{"compound": "Fr2LuAgBr6", "space_group": "I4/mmm", "method": "DD-r²SCANH", "computed max. energy gap near E_F [eV]": 5.768, "computed highest occupied to lowest unoccupied eigenvalue gap [eV]": 5.768}
{"compound": "trigonal Cs₂PbCl₆ (cesium lead chloride)", "space_group": "P3̄", "system": "v_Cl⁰ center, supercell size: 27 atoms", "method": "evGW0@r²SCAN", "computed max. energy gap near E_F [eV]": 2.589, "computed highest occupied to lowest unoccupied eigenvalue gap [eV]": 1.827}
{"compound": "monoclinic InScGe₂O₇", "space_group": "C2", "method": "PBEsol", "computed max. energy gap near E_F [eV]": 2.926, "computed highest occupied to lowest unoccupied eigenvalue gap [eV]": 2.926}
{"compound": "trigonal In₄GaAl₃N₈ (indium gallium aluminum nitride)", "space_group": "P3m1", "method": "HSE06", "computed max. energy gap near E_F [eV]": 1.646, "computed highest occupied to lowest unoccupied eigenvalue gap [eV]": 1.646}
{"compound": "KTlO2", "space_group": "R-3m", "system": "S substituting for O, 1 in 26", "method": "WC", "computed max. energy gap near E_F [eV]": 0.914, "computed highest occupied to lowest unoccupied eigenvalue gap [eV]": 0.914}
{"compound": "trigonal GaIn₃P₂Sb₂", "space_group": "P3m1", "method": "PBE0", "computed max. energy gap near E_F [eV]": 0.641, "computed highest occupied to lowest unoccupied eigenvalue gap [eV]": 0.641}
{"compound": "tetragonal Ti₄Pt₃NiGe₄ (titanium platinum nickel germanide)", "space_group": "P4̄m2", "method": "r²SCAN+rVV10", "computed max. energy gap near E_F [eV]": 0.783, "computed highest occupied to lowest unoccupied eigenvalue gap [eV]": 0.783}
{"compound": "orthorhombic GeSi₇", "space_group": "Pmma", "method": "GLLB-SC", "computed max. energy gap near E_F [eV]": 0.915, "computed highest occupied to lowest unoccupied eigenvalue gap [eV]": 0.915}
{"compound": "monoclinic Cd₄HgZn₂S₇ (cadmium mercury zinc sulfide)", "space_group": "Cm", "system": "Sb_S center (site 3 of 7), on 1 of 21 sublattice sites", "method": "HISS", "remark": "doubtful", "computed max. energy gap near E_F [eV]": 1.158}
{"compound": "TlGaF6", "space_group": "R-3", "system": "Zn substituting for Ga, 1 in 4", "method": "r²SCAN+D3(BJ)", "computed max. energy gap near E_F [eV]": 3.015, "computed highest occupied to lowest unoccupied eigenvalue gap [eV]": 0.000}
{"compound": "trigonal RbLiPdF₆ (rubidium lithium palladium fluoride)", "space_group": "P312", "method": "HSE12s", "computed max. energy gap near E_F [eV]": 5.412, "computed highest occupied to lowest unoccupied eigenvalue gap [eV]": 5.412}
{"compound": "Ag3Cu3P2S8", "space_group": "P1", "method": "GW (G₀W₀@r²SCAN)", "computed max. energy gap near E_F [eV]": 1.821, "computed highest occupied to lowest unoccupied eigenvalue gap [eV]": 1.821, "experiment": "Ag1.5Cu1.5PS4 (alloy, Pmn21): band gap 2.37 eV (diffuse reflectance)"}
{"compound": "trigonal KNaTiF₆ (potassium sodium titanium fluoride)", "space_group": "P312", "system": "Cuᵢ⁰ center, supercell size: 27 atoms", "method": "LDA", "computed max. energy gap near E_F [eV]": 2.227, "computed highest occupied to lowest unoccupied eigenvalue gap [eV]": 0.000}
{"compound": "orthorhombic Mg₃CdO₄ (magnesium cadmium oxide)", "space_group": "Pmn2₁", "system": "Cu_Cd center, on 1 of 4 sublattice sites", "method": "HSE06", "remark": "doubtful", "computed max. energy gap near E_F [eV]": 3.307}
{"compound": "rhombohedral Ga₃Al₅P₈ (gallium aluminum phosphide)", "space_group": "R3m", "system": "Pb_Ga center (site 1 of 3), on 1 of 9 sublattice sites", "method": "PBEsol", "computed max. energy gap near E_F [eV]": 0.951, "computed highest occupied to lowest unoccupied eigenvalue gap [eV]": 0.000}
{"compound": "orthorhombic BeSiN₂", "space_group": "Pna2₁", "system": "Cl_N center (site 1 of 2), 12.5% Cl-doped", "method": "DD-r²SCANH", "computed max. energy gap near E_F [eV]": 3.330, "computed highest occupied to lowest unoccupied eigenvalue gap [eV]": 3.330}
{"compound": "rhombohedral TaS₂H", "space_group": "R3m", "system": "v_Ta⁰ center, supercell size: 28 atoms", "method": "LDA", "computed max. energy gap near E_F [eV]": 1.619, "computed highest occupied to lowest unoccupied eigenvalue gap [eV]": 0.000}
{"compound": "post-perovskite MgSiO₃", "system": "Ta_Mg center, on 1 of 12 sublattice sites", "method": "DD-r²SCANH", "computed max. energy gap near E_F [eV]": 5.076, "computed highest occupied to lowest unoccupied eigenvalue gap [eV]": 3.409, "total spin magnetic moment of the cell [μB]": 1, "max. atomic spin moment m_s [μB]": 0.541, "experiment": "undoped MgSiO3 (enstatite, Pbca): band gap 8.8 eV (300 K, normal-incidence specular reflectance)"}
{"compound": "GaVO4", "space_group": "Cmcm", "method": "HSE12s", "computed max. energy gap near E_F [eV]": 5.347, "computed highest occupied to lowest unoccupied eigenvalue gap [eV]": 5.347}
{"compound": "Ba2CaS3", "space_group": "P-3m1", "system": "La substituting for Ba, 25% La", "method": "HSE06", "computed max. energy gap near E_F [eV]": 2.304, "computed highest occupied to lowest unoccupied eigenvalue gap [eV]": 0.000}
{"compound": "SrH2O2", "space_group": "Pnma", "system": "Ba substituting for Sr, 1 in 8", "method": "HISS", "computed max. energy gap near E_F [eV]": 6.672, "computed highest occupied to lowest unoccupied eigenvalue gap [eV]": 6.672}
{"compound": "tetragonal BeCu₂Br₄ (beryllium copper bromide)", "space_group": "I4̄2m", "system": "Se_Br center, on 1 of 20 sublattice sites", "method": "HSE06", "computed max. energy gap near E_F [eV]": 2.454, "computed highest occupied to lowest unoccupied eigenvalue gap [eV]": 1.053, "total spin magnetic moment of the cell [μB]": 1, "max. atomic spin moment m_s [μB]": 0.285}
{"compound": "orthorhombic Al₂InNP₂", "space_group": "Imm2", "system": "v_P⁰ center, supercell size: 30 atoms", "method": "HISS", "computed max. energy gap near E_F [eV]": 0.802, "computed highest occupied to lowest unoccupied eigenvalue gap [eV]": 0.711, "total spin magnetic moment of the cell [μB]": 1, "max. atomic spin moment m_s [μB]": 0.120}
{"compound": "cubic Fr₂SiCl₆", "space_group": "Fm3̄m", "system": "v_Cl⁰ center, supercell size: 36 atoms", "method": "HISS", "computed max. energy gap near E_F [eV]": 2.912, "computed highest occupied to lowest unoccupied eigenvalue gap [eV]": 2.124, "total spin magnetic moment of the cell [μB]": 1, "max. atomic spin moment m_s [μB]": 0.291}
{"compound": "monoclinic Ba₃In₂P₄ (barium indium phosphide)", "space_group": "C2/c", "method": "DD-RSH-CAM", "computed max. energy gap near E_F [eV]": 1.895, "computed highest occupied to lowest unoccupied eigenvalue gap [eV]": 1.895}
{"compound": "rhombohedral Zn₃MgS₂Se₂", "space_group": "R3m", "method": "PBEsol", "computed max. energy gap near E_F [eV]": 1.412, "computed highest occupied to lowest unoccupied eigenvalue gap [eV]": 1.412}
{"compound": "monoclinic NiWO₄ (nickel tungsten oxide)", "space_group": "P2/c", "method": "HISS", "remark": "not the ground state", "computed max. energy gap near E_F [eV]": 4.301, "computed highest occupied to lowest unoccupied eigenvalue gap [eV]": 4.301, "max. atomic spin moment m_s [μB]": 1.774, "experiment": "optical gap 3.0 eV (from a Tauc plot that assumes an indirect gap, at room temperature, by optical absorption, on a platelet of compacted powder), ordered moment 2.25 μB (single crystal, for Ni, single-crystal neutron diffraction)"}
{"compound": "monoclinic HfS₃ (hafnium sulfide)", "space_group": "P2₁/m", "method": "HISS", "computed max. energy gap near E_F [eV]": 2.376, "computed highest occupied to lowest unoccupied eigenvalue gap [eV]": 2.376, "experiment": "optical gap 2.8 eV (ZrSe3 type, optical absorption)"}
{"compound": "tetragonal LiYS₂ (lithium yttrium sulfide)", "space_group": "I4₁/amd", "system": "Oᵢ⁰ center, supercell size: 32 atoms", "method": "GW (G₀W₀@r²SCAN)", "computed max. energy gap near E_F [eV]": 3.439, "computed highest occupied to lowest unoccupied eigenvalue gap [eV]": 3.439}
{"compound": "tetragonal PdF₄ (palladium fluoride)", "space_group": "I4₁md", "system": "Au_Pd center, on 1 of 8 sublattice sites", "method": "SOGGA", "computed max. energy gap near E_F [eV]": 0.369, "computed highest occupied to lowest unoccupied eigenvalue gap [eV]": 0.369}
{"compound": "ZnSe", "space_group": "R3m", "method": "HSE06", "computed max. energy gap near E_F [eV]": 2.452, "computed highest occupied to lowest unoccupied eigenvalue gap [eV]": 2.452, "experiment": "ZnSe (cubic (Td)): band gap 2.82 eV (single crystal, direct)"}
{"compound": "monoclinic K₂SrZn₂S₄ (potassium strontium zinc sulfide)", "space_group": "C2/m", "system": "O_S center (3-fold site), on 1 of 24 sublattice sites", "method": "r2SCAN", "computed max. energy gap near E_F [eV]": 2.484, "computed highest occupied to lowest unoccupied eigenvalue gap [eV]": 2.484}